{"compound": "As4Ca3CoO14", "space_group": "C2", "method": "r2SCAN+U", "modulus of rigidity [GPa]": 37, "elastic modulus (E) [GPa]": 98}
{"compound": "AsO24Sn7Sr8", "space_group": "P1", "method": "r2SCANh", "volume [Å³/atom]": 13.0}
{"compound": "AcO4Ta", "space_group": "P2/c", "method": "r2SCAN+rVV10", "volume [Å³/atom]": 14.6}
{"compound": "AcS2Tl", "space_group": "R-3m", "method": "r2SCAN+rVV10", "remark": "with spin-orbit coupling", "energy relative to competing phases [meV atom⁻¹]": 51}
{"compound": "LiBaMgAlSiN4", "space_group": "I-4", "method": "an estimate of Ce³⁺'s light (PBEsol ΔSCF and a learned potential's force constants, scaled to measurement)", "estimated photon energy of 5d → 4f emission from trivalent cerium [eV]": 1.76}
{"compound": "ZnBeTe2", "space_group": "Cmmm", "system": "interstitial H", "method": "the study of a defect (r2SCAN, against HSE06's band edges)", "mid-gap defect formation energy in the most favourable chemical-potential limit [eV]": 1.48}
{"compound": "SrY2Se4", "space_group": "Pnma", "method": "r2SCAN+rVV10", "modulus of rigidity [GPa]": 29, "elastic modulus (E) [GPa]": 74}
{"compound": "Li4Ca4Si2S5", "space_group": "P-3m1", "method": "HSE06", "calculated band gap [eV]": 1.13}